First-principles data

r2SCAN+rVV10 run on Bi2Y7CaSe6 (Fm-3m, No. 225) finished: atomic volume = 26 Å3/atom
r2SCAN+rVV10 run on Li2Ca5Si4S8 (P-3m1) finished: atomic volume = 21 Å3/atom
r2SCAN+rVV10 run on SnZnHgTe4 (I-4, No. 82) finished: atomic volume = 33 Å3/atom
r2SCAN+rVV10 run on (C2H6)(CH4)(HCl)2(PCl2F) (P1, No. 1) finished: atomic volume = 13 Å3/atom
r²SCAN run on BiSn3Ra8 (Pm-3m, No. 221) finished: atomic volume = 54 Å3/atom
r²SCAN run on BiKP2S6 (P2_1, No. 4) finished: atomic volume = 25 Å3/atom; vs observed: volume 24.25 Å³/atom (293 K, diffraction)
r²SCAN run on AuNaO2 (I4_1/amd, No. 141) finished: atomic volume = 12 Å3/atom
r²SCAN run on Ru4RhPdAg6Zn3Ge2Si (P4mm) finished: atomic volume = 15 Å3/atom
r2SCAN+rVV10 run on Ga2TlKTe3 (C2/m, No. 12) finished: atomic volume = 34 Å3/atom
GGA-PBEsol run on Nb2Ta2TiN6 (C2/m, No. 12) finished: atomic volume = 11 Å3/atom
r2SCAN+rVV10 run on Re12Tl3Rb6Cs3Te29Se (R3, No. 146) finished: atomic volume = 36 Å3/atom
GGA-PBEsol run on BePt3Th (P4mm, No. 99) finished: atomic volume = 17 Å3/atom
r2SCAN+rVV10 run on GaAlBi2 (I-42d) finished: atomic volume = 32 Å3/atom
r²SCAN run on Na3Mg6ScP6O24 (R-3c, No. 167) finished: atomic volume = 10 Å3/atom
r²SCAN run on ScCoTe (F-43m, No. 216) finished: atomic volume = 18 Å3/atom
r²SCAN run on NiCa2LiN2 (P-4m2, No. 115) finished: atomic volume = 15 Å3/atom
r²SCAN run on Ir2BeSe4 (Fd-3m, No. 227) finished: atomic volume = 19 Å3/atom
r²SCAN run on Sc3NiAl3Ge2 (P-62m) finished: atomic volume = 17 Å3/atom
HSE06 run on cubic double perovskite AlSr2SbO6 finished: atomic volume = 12 Å3/atom
r2SCAN+rVV10 run on WTiO4 (Cmcm, No. 63) finished: atomic volume = 11 Å3/atom
r²SCAN run on Gd4Ba3O9 (R32, No. 155) finished: atomic volume = 18 Å3/atom
r²SCAN run on Zr3Sm2O9 (P-1, No. 2) finished: atomic volume = 13 Å3/atom
optB86b-vdW run on Ge3SiS8 (P1) finished: atomic volume = 24 Å3/atom
r²SCAN run on Al5ZnMg5CsTe14 (P1, No. 1) finished: atomic volume = 34 Å3/atom